DFT results

1. strontium hexaboride [Pm-3m, No. 221]: SevenNet-l3i5 (machine-learned potential) volume 10.6 Å³/atom
2. ordered Ga0.5Al0.5BN2 [Pmm2, No. 25]: rev-vdW-DF2 formation energy -0.29 eV/atom
3. trigonal tellurium, +2.25% uniaxial deformation along [1-100]: PBEsol (remark: doubtful: the gap is so narrow that the bands may be crossed or inverted) calculated band gap 0.04 eV; vs observed: unstrained Te (P3221): band gap 0.33 eV
4. LiSbS2 [R-3m, No. 166]: PET-OMAD-S (machine-learned potential) volume 19.8 Å³/atom
5. SnZrSi2O8 [Pm, No. 6]: SevenNet-l3i5 (machine-learned potential) formation energy -2.48 eV/atom
6. Sn6Ni2Co [I4/mmm, No. 139], (001) biaxial strain, ε = -2.4%: WC calculated band gap 0.00 eV
7. Mo2RuCuAl8 [Pmm2], +1% biaxial strain in the (001) plane: PBEsol density of states within about 0.4 eV of the Fermi level 0.476 states/eV per atom, energy relative to the unstrained cell 3.140 meV/atom, mean in-plane stress, positive in tension 2.910 GPa
8. Mn2FeCo [Pmm2]: MEAM (force field) shear modulus (Hill average) 50.35 GPa, Young's modulus (Hill average) 137.4 GPa, Poisson's ratio (Hill average) 0.364, longitudinal speed of sound in a polycrystal 5.458 km/s, transverse speed of sound in a polycrystal 2.520 km/s, elastic Debye temperature 371.6 K
9. GaInCd2O5 [P63/mmc, No. 194], (10-10)-plane biaxial strain: +1.6%, cell clamped out of plane: LDA (remark: doubtful: the gap is so narrow that the bands may be crossed or inverted) calculated smallest direct gap 0.053 eV
10. ordered InP0.5As0.5 [P-4m2, No. 115], (001) biaxial strain, ε = +1%: GFN1-xTB (tight binding) energy relative to the unstrained cell 0.995 meV/atom, mean in-plane stress, positive in tension 0.586 GPa
11. vanadium dioxide [Pnma, No. 62]: PBEsol net magnetic moment 0.33 μB/atom
12. Ge2SSe [Pmn21]: LDA mean electron effective mass 0.18 m_e
13. hafnia, free-standing 2D crystal: PBEsol calculated smallest direct gap 5.013 eV
14. Li4CuCoO4 [P2/m], +1% biaxial strain in the (001) plane, other dimensions held: PBE mean distance to the nearest neighbour 1.957 Å, shortest distance from Co to its first shell of neighbours 1.906 Å, longest distance from Co to its first shell of neighbours 1.906 Å
15. AlMnLa2O6 [P4/mmm, No. 123], at 8 GPa: PBEsol change in volume -3.629 %
16. Al2RhLi [Fm-3m, No. 225]: WC volume 13.6 Å³/atom; vs observed: volume 13.35 Å³/atom (diffraction)
17. Ru2PtAg [P3m1], +1.5% biaxial strain in the (0001) plane: r2SCAN volume 15.1 Å³/atom
18. manganese orthotellurate [R-3, No. 148]: TPSS (remark: not the ground state) largest spin moment on one atom 4.446 μB
19. ordered CdS0.5Te0.25Se0.25 [P1, No. 1]: SevenNet-0 (machine-learned potential) volume 29.5 Å³/atom
20. Cu2Li2TeO6 [C2/m, No. 12]: PBE0 net magnetic moment 0.00 μB/atom
21. MoMnAs2Cl2 [Cm, No. 8], (001) biaxial strain, ε = +1.6%: rev-vdW-DF2 lattice constant a 11.84 Å, lattice constant b 3.347 Å, lattice constant c 5.918 Å, density 5.264 g/cm³, mean distance to the nearest neighbour 2.455 Å, shortest distance from As to its first shell of neighbours 2.396 Å
22. SnGe3HfSiN8 [Pm], +1.5% uniaxial strain along [100], other dimensions held: PBE mean electron effective mass 0.27 m_e
23. VTiCa2O6 [P4/mmm, No. 123]: PBEsol (remark: doubtful) net magnetic moment 0.05 μB/atom
24. Hf2ScKO6 [I-42m, No. 121]: PBEsol hole mass (harmonic mean over directions) 1.192 m_e
25. fresnoite (TiBa2Si2O8), (001) biaxial strain, ε = +4.5%: PBE calculated band gap 3.28 eV
26. GaInS3 [P63/mmc, No. 194]: SevenNet-0 (machine-learned potential) bulk modulus 68 GPa
27. Sn4Cu3Au [P2/m, No. 10], -1.5% uniaxial deformation along [100]: LDA (remark: doubtful: the k-mesh, or the interpolation on it, may be too coarse) density of states within about 0.2 eV of the Fermi level 0.314 states/eV per atom
28. SnSSe [P-3m1], on the lattice of WSSe: PBEsol density of states within about 0.2 eV of the Fermi level 0.505 states/eV per atom
29. lithium calcium aluminum fluoride [P312, No. 149]: SevenNet-l3i5 (machine-learned potential) volume 12.1 Å³/atom; vs observed: LiCaAlF6 (P-31c): volume 11.57 Å³/atom (diffraction)
30. hexagonal zinc telluride [P63mc, No. 186]: Stillinger-Weber (force field) bulk modulus 51 GPa; vs observed: ZnTe (F-43m): bulk modulus 51 GPa
31. ordered GaP0.4As0.6 [Imm2, No. 44], +2% uniaxial deformation along [010]: HSE06@PBE calculated smallest direct gap 1.654 eV; vs observed: unstrained GaP0.4As0.6 (alloy, F-43m): band gap 1.91 eV (300 K)
32. beta-HgS [F-43m]: HSE06 calculated smallest direct gap 0.433 eV; vs observed: HgS (F-43m): optical gap 0.54 eV (film, absorption edge from transmission and reflection)